Computed values

orthorhombic CuAsS in Pbcn, No. 60 by r2SCAN -> bulk modulus B$_0$ 76 GPa
NaCa2Cl5 in Cmcm by r2SCAN -> bulk modulus B$_0$ 23 GPa
triclinic C$_{16}$H$_{15}$N$_3$ in P$\bar{1}$, No. 2 by r2SCAN+D4 -> bulk modulus B$_0$ 10 GPa
tetragonal InLu in P4/mmm, No. 123 by r2SCAN -> bulk modulus B$_0$ 67 GPa
monoclinic Sc$_6$Te$_2$Se in C2/m, No. 12 by r2SCAN -> bulk modulus B$_0$ 74 GPa
A15 V3Sb in Pm-3n by r2SCAN -> bulk modulus B$_0$ 188 GPa
rhombohedral Na$_8$Si$_7$O$_{18}$ in R$\bar{3}$m, No. 166 by r2SCAN -> bulk modulus B$_0$ 131 GPa
orthorhombic Hf$_2$YN in Cmmm, No. 65 by r2SCAN -> bulk modulus B$_0$ 114 GPa
orthorhombic V$_3$Mn$_2$O$_8$ in Pca2$_1$, No. 29 by r2SCAN+U -> bulk modulus B$_0$ 139 GPa
ZrV2O7 in Pa-3 by r2SCAN+U -> bulk modulus B$_0$ 76 GPa; vs measured: bulk modulus = 17 GPa (high-pressure synchrotron X-ray powder diffraction)
orthorhombic Mo$_2$BC in Cmcm, No. 63 by r2SCAN -> bulk modulus B$_0$ 333 GPa
orthorhombic Nb$_2$ZrC$_2$ in Immm, No. 71 by r2SCAN -> bulk modulus B$_0$ 204 GPa
orthorhombic ZnGeAsP in I2$_1$2$_1$2$_1$, No. 24 by r2SCAN+rVV10 -> bulk modulus B$_0$ 80 GPa
triclinic CaAs$_2$P in P$\bar{1}$, No. 2 by r2SCAN+rVV10 -> bulk modulus B$_0$ 49 GPa
cubic BiIrTh in F$\bar{4}$3m, No. 216 by r2SCAN -> bulk modulus B$_0$ 119 GPa
rhombohedral Ba$_7$HfB$_6$O$_{18}$ in R$\bar{3}$, No. 148 by r2SCAN -> bulk modulus B$_0$ 60 GPa